First-principles data

Calculations on ordered In0.75Ga0.25P (space group I-43m) with GGA-PBEsol yield a volume of 19.3 Å³/atom.
With DFT-LDA, we obtain for wurtzite GaAs (-2.4% strain applied along the [1-100] axis) a volume of 21.8 Å³/atom. In experiments on unstrained GaAs (F-43m), the volume is 22.59 Å³/atom (diffraction).
With GGA-PBE, we obtain for ZrNb3N4 (space group R-3m) a volume of 11.1 Å³/atom.
With PET-OMat-S (machine-learned potential), we obtain for NaS (space group Pm-3m) a volume of 19.7 Å³/atom. Experimentally, NaS (R-3m) has a volume of 26.23 Å³/atom (diffraction).
Calculations on ZrVSe4 (space group P4/mmm) with GGA-PBEsol yield a volume of 21.1 Å³/atom.
With GGA-PBE, we obtain for Cu2TlSe2 (space group I4/mmm) (+3% strain applied along the [100] axis) a volume of 22.2 Å³/atom.
Calculations on TiSi2O6 (space group C222) with PET-OMat-S+D3(BJ) (machine-learned potential) yield a volume of 15.8 Å³/atom.
Calculations on Zr3Mo3GaSn (space group R3) with SevenNet-l3i5 (machine-learned potential) yield a volume of 18.5 Å³/atom.
Calculations on ordered PbSe0.5Te0.5 (space group P-4m2) with PBE+U yield a volume of 44.8 Å³/atom.
With PBE+D3(BJ), we obtain for Mo2Se3Te (space group P-3m1) a volume of 20.8 Å³/atom.
Calculations on ordered SnS0.5Se1.5 (space group P3m1) (under biaxial strain of -0.75% in the (0001) plane) with PBE+D3(BJ) yield a volume of 24.6 Å³/atom.
Calculations on ordered Hf0.75Zr0.25O2 (space group P-4m2) with PET-OMat-S (machine-learned potential) yield a volume of 11.3 Å³/atom.
Calculations on Au4MnO4 (space group I-42m) with GGA-PBE yield a volume of 16.4 Å³/atom.
Calculations on ordered W0.375Mo0.625N (space group Pmm2) (ordered Pmm2 structure with 31% unlike-atom pairs) with r²SCAN yield a volume of 10.1 Å³/atom.
Calculations on CoPtNi2 (space group C2/m) with PET-OMat-S (machine-learned potential) yield a volume of 12.2 Å³/atom.
Calculations on ordered Ge0.7Si0.3 (space group R3m) (+4.5% strain applied along the [0001] axis) with Tersoff (force field) yield a volume of 22.5 Å³/atom.